| Crystal | Space group | Case | Method | Remark | Result | measured |
|---|---|---|---|---|---|---|
| Co<sub>16</sub>MoO<sub>37</sub>Te<sub>7</sub> | P1 | - | r2SCAN+U+rVV10 | - | elastic shear modulus 30 GPa; modulus of elasticity 78 GPa | - |
| RhGe | P2<sub>1</sub>/c | - | r2SCAN | - | K<sub>0</sub> 166 GPa | - |
| ZrLi<sub>4</sub>O<sub>4</sub> | Cmcm | - | G₀W₀@r2SCAN (with r2SCAN's spin-orbit coupling added) | - | theoretical min. direct gap (G0W0, incl. SOC) 7.32 eV; theoretical G₀W₀+SOC gap difference E<sub>g</sub>(direct) − E<sub>g</sub>(fundamental) 0.24 eV | - |
| TaHfAlN<sub>4</sub> (10-1) | P2<sub>1</sub>/c | - | r2SCAN | - | valence band maximum below the vacuum level 4.48 eV | - |
| Zn<sub>5</sub>Cu<sub>7</sub>Ni<sub>14</sub>RbTe<sub>2</sub> | P4mm | - | r2SCAN | - | elastic shear modulus 40 GPa; modulus of elasticity 104 GPa | - |
| Al<sub>31</sub>CuAs<sub>31</sub>I (01-12) | R3m | - | r2SCAN | - | surface formation energy 0.81 J/m2 | - |
| pyrite-type SnO<sub>2</sub> | Pa-3 | - | r2SCAN | - | volume per atom 11.1 Å³/atom | SnO2 (P42/mnm): volume = 11.92 Å³/atom (diffraction) |
| Cu6Sn2SiS9 | C2 | - | HSE06 | - | theoretical minimum direct band gap 0.98 eV; bandgap calculated with spin–orbit coupling (SOC) 0.98 eV | - |
| Co<sub>3</sub>Ba<sub>4</sub>IO<sub>12</sub> | Im-3 | - | r2SCAN+U | - | E<sub>f</sub> -1.91 eV/atom | - |
| RuCo<sub>2</sub>V | Cmcm | - | r2SCAN | - | volume per atom 11.8 Å³/atom | - |
| CaPdAlSi2 | I-4m2 | (112) surface | r2SCAN | - | surface formation energy 1.08 J/m2 | - |
| FeTeO3 | Pnma | - | r2SCAN+U | - | volume per atom 12.6 Å³/atom | - |
| Ca3Pd15Bi2 | P63/mmc | - | r2SCAN | - | elastic shear modulus 38 GPa; modulus of elasticity 104 GPa | - |
| Nd<sub>2</sub>O<sub>3</sub> (10-10) | R-3c | - | r2SCAN | - | surface formation energy 1.19 J/m2 | - |
| WTaB<sub>2</sub> | P2<sub>1</sub>/m | - | r2SCAN | - | E<sub>f</sub> -0.62 eV/atom | - |
| Be24C9N4 | I4/m | start: r²SCAN | G₀W₀@r2SCAN | - | lowest direct E<sub>g</sub>^QP (G0W0 from r2SCAN) 2.89 eV; E<sub>g</sub>,dir − E<sub>g</sub> (G0W0 on r2SCAN) 0.00 eV | - |
| Ga<sub>2</sub>Zn<sub>7</sub>Ge<sub>3</sub>O<sub>16</sub> | P2 | - | r2SCAN | - | elastic shear modulus 80 GPa; modulus of elasticity 209 GPa | - |
| Hf<sub>3</sub>Sc<sub>2</sub>Ge<sub>4</sub> | Pnma | - | r2SCAN | the magnetic order is undecided | maximum local magnetic moment 0.14 Bohr magnetons; volume magnetization μ<sub>0M</sub> 0.06 T; absolute value of the spin polarization at E<sub>F</sub> 8 %; energy by which FM order is favored over the best competing order 1 meV per magnetic atom | - |
| Ga<sub>4</sub>PdPaGe | P4/mmm | - | r2SCAN | - | volume per atom 18.4 Å³/atom | - |
| BiPbLa<sub>2</sub> | Pmmn | - | r2SCAN+rVV10 | - | mass density 8.26 g cm⁻³; signed distance to the hull of all other phases (positive above) 8 meV per atom; cohesion energy 4.57 eV/atom; total DOS at the Fermi energy 0.49 per eV per atom | - |
| HfAl<sub>4</sub>CSe<sub>6</sub> | F-43m | - | r2SCAN | - | total magnetic moment per atom 0.00 μ_B/atom | - |
| PbCo6F14 | R-3 | - | r2SCAN+U | - | mass density 5.78 g cm⁻³; signed distance to the hull of all other phases (positive above) 89 meV per atom | - |
| NaSr2Y3Ag3Te9 | Pnma | (001) surface | r2SCAN | - | workfunction 3.88 eV | - |
| AlGa<sub>4</sub>Mn (100) | I4/mcm | - | r2SCAN | - | workfunction 4.00 eV | - |
| Mg<sub>3</sub>Si<sub>2</sub>Te<sub>6</sub> | P-31c | - | r2SCAN | - | mass density 4.61 g cm⁻³; signed distance to the hull of all other phases (positive above) 13 meV per atom; cohesion energy 3.18 eV/atom | - |
| AlZn<sub>7</sub>Ge<sub>7</sub>SbAs<sub>16</sub> | P-4 | without spin polarization | HSE06 | - | mass density 5.11 g cm⁻³ | - |
| cubic Laves phase Ni<sub>2</sub>Ca | - | - | r2SCAN | - | volume per atom 15.0 Å³/atom | - |
| Ta4W2C5 | C2/m | - | r2SCAN | - | E<sub>f</sub> -0.39 eV/atom | - |
| ZnNaAs | P4/nmm | - | r2SCAN+rVV10 | - | elastic shear modulus 27 GPa; modulus of elasticity 67 GPa | - |
| AuPt<sub>15</sub>Ni<sub>16</sub>Ge<sub>7</sub>Si<sub>24</sub>B (001) | P1 | slab: large | r2SCAN | - | *H<sub>2</sub>O adsorption energy ΔE from r2SCAN -0.57 eV; *NH<sub>3</sub> adsorption energy ΔE from r2SCAN -1.37 eV; E<sub>ads</sub>(H<sub>2</sub>O) − E<sub>ads</sub>(NH<sub>3</sub>) (r2SCAN) 0.81 eV | - |
| K2Sr8Te9 | R-3m | - | G₀W₀@r2SCAN (with r2SCAN's spin-orbit coupling added) | - | theoretical min. direct gap (G0W0, incl. SOC) 3.68 eV; theoretical G₀W₀+SOC gap difference E<sub>g</sub>(direct) − E<sub>g</sub>(fundamental) 0.57 eV | - |
| YWSbO6 | P2/c | - | r2SCAN | - | total magnetic moment per atom 0.00 μ_B/atom | - |